DFT results

Task: estimate the PET-OMAD-S (machine-learned potential) result for W₂ZnMgO₆ (#146) (remark: without LO-TO splitting).
Answer: highest phonon wavenumber at q = 0 (without LO–TO splitting) 734 1/cm

Q: What does r²SCAN give for titanium monosilicide (#225) (remark: without LO-TO splitting)?
A: The highest phonon wavenumber at q = 0 (without LO–TO splitting) is 401 1/cm.

Task: estimate the PET-MAD-S 1.6 (machine-learned potential) result for ordered Cd₀.₂₅Hg₀.₇₅Se (#215) (remark: without LO-TO splitting).
Answer: highest phonon wavenumber at q = 0 (without LO–TO splitting) 172 1/cm

Q: What does LDA give for ordered Ta₀.₅Nb₀.₅P (#44) (remark: without LO-TO splitting)?
A: The highest phonon wavenumber at q = 0 (without LO–TO splitting) is 411 1/cm.

Q: What does GGA-PBEsol give for LaNiAl2 (Cmmm) (remark: without LO-TO splitting)?
A: The highest phonon wavenumber at q = 0 (without LO–TO splitting) is 357 1/cm.

Q: What does PET-OMAD-S (machine-learned potential) give for PtHgSeTe (P4/mmm) (remark: without LO-TO splitting)?
A: The highest phonon wavenumber at q = 0 (without LO–TO splitting) is 180 1/cm.

Q: What does GGA-PBEsol give for KInF4 (I-4m2) (remark: without LO-TO splitting)?
A: The highest phonon wavenumber at q = 0 (without LO–TO splitting) is 510 1/cm.

Measurements on AsI3 (R-3) find a highest zone-centre phonon of 216 cm⁻¹ (solid-state vibrational spectra).
Q: What does r2SCAN+D3(BJ) give for arsenic(III) iodide (#173) (remark: without LO-TO splitting)?
A: The highest phonon wavenumber at q = 0 (without LO–TO splitting) is 209 1/cm.

Task: estimate the EAM (force field) result for ordered W₀.₅Mo₀.₅ (#65) (ε_biax = -4.5% in the (001) plane) (remark: without LO-TO splitting).
Answer: highest phonon wavenumber at q = 0 (without LO–TO splitting) 268 1/cm

Task: estimate the MACE-MPA-0 (machine-learned potential) result for B2 RuAl (Pm-3m) (+2.4% biaxial strain in the (001) plane, other dimensions held) (remark: without LO-TO splitting).
Answer: highest phonon wavenumber at q = 0 (without LO–TO splitting) 258 1/cm

Task: estimate the MACE-MPA-0 (machine-learned potential) result for Zn₂Sn₃O₅ (#166) (remark: without LO-TO splitting).
Answer: highest phonon wavenumber at q = 0 (without LO–TO splitting) 410 1/cm

Q: What does SevenNet-l3i5 (machine-learned potential) give for Ni₂CoSi (#225) (remark: without LO-TO splitting)?
A: The highest phonon wavenumber at q = 0 (without LO–TO splitting) is 230 1/cm.

Q: What does GGA-PBEsol give for Al3GaO6 (Cm) (-4.5% biaxial strain in the (010) plane) (remark: without LO-TO splitting)?
A: The highest phonon wavenumber at q = 0 (without LO–TO splitting) is 878 1/cm.

Task: estimate the GGA-PBEsol result for sinoite (disilicon dinitride oxide) (uniaxial strain ∥ [001]: +2%, transverse dimensions constant) (remark: without LO-TO splitting).
Answer: highest phonon wavenumber at q = 0 (without LO–TO splitting) 1057 1/cm

Q: What does PET-OMat-S+D3(BJ) (machine-learned potential) give for β-tin(IV) nitride (remark: without LO-TO splitting)?
A: The highest phonon wavenumber at q = 0 (without LO–TO splitting) is 756 1/cm.

Task: estimate the PET-OMAD-S+D3(BJ) (machine-learned potential) result for 6H-CdI2 (P-3m1) (-1.5% biaxial strain in the (0001) plane) (remark: without LO-TO splitting).
Answer: highest phonon wavenumber at q = 0 (without LO–TO splitting) 158 1/cm

Experiment gives unstrained ZrO2 (tetragonal, P42/nmc) a highest zone-centre phonon of 648 cm⁻¹ (powder, Raman spectroscopy).
Q: What does rigid-ion Morse (force field) give for zirconium dioxide (#137) (+1% uniaxial deformation along [001]) (remark: doubtful; without LO-TO splitting)?
A: The highest phonon wavenumber at q = 0 (without LO–TO splitting) is 716 1/cm.

Q: What does PET-OMat-S (machine-learned potential) give for TaTiCrN₃ (#156) (remark: without LO-TO splitting)?
A: The highest phonon wavenumber at q = 0 (without LO–TO splitting) is 547 1/cm.

Task: estimate the r²SCAN result for a sheet of CuSnO2 (remark: without LO-TO splitting).
Answer: highest phonon wavenumber at q = 0 (without LO–TO splitting) 587 1/cm

Q: What does MACE-MPA-0 (machine-learned potential) give for Cu2GeHfO4 (P-3m1) (remark: without LO-TO splitting)?
A: The highest phonon wavenumber at q = 0 (without LO–TO splitting) is 604 1/cm.

Q: What does GGA-PBEsol give for AlB2-type zirconium diboride (#191) (remark: without LO-TO splitting)?
A: The highest phonon wavenumber at q = 0 (without LO–TO splitting) is 787 1/cm.

In experiments on unstrained BN (hexagonal, AA' stacking, P63/mmc), the highest zone-centre phonon is 1367 cm⁻¹ (infrared spectroscopy).
Q: What does LDA give for boron nitride (#187) (ε_biax = +2% in the (0001) plane) (remark: without LO-TO splitting)?
A: The highest phonon wavenumber at q = 0 (without LO–TO splitting) is 1282 1/cm.

Q: What does PBE+D3(BJ) give for ordered Ga₀.₆₂₅Al₀.₃₇₅Se (#156) (ε_biax = -1% in the (0001) plane) (remark: without LO-TO splitting)?
A: The highest phonon wavenumber at q = 0 (without LO–TO splitting) is 419 1/cm.

Task: estimate the PET-OMAD-S (machine-learned potential) result for LaKAsCl (#160) (remark: without LO-TO splitting).
Answer: highest phonon wavenumber at q = 0 (without LO–TO splitting) 174 1/cm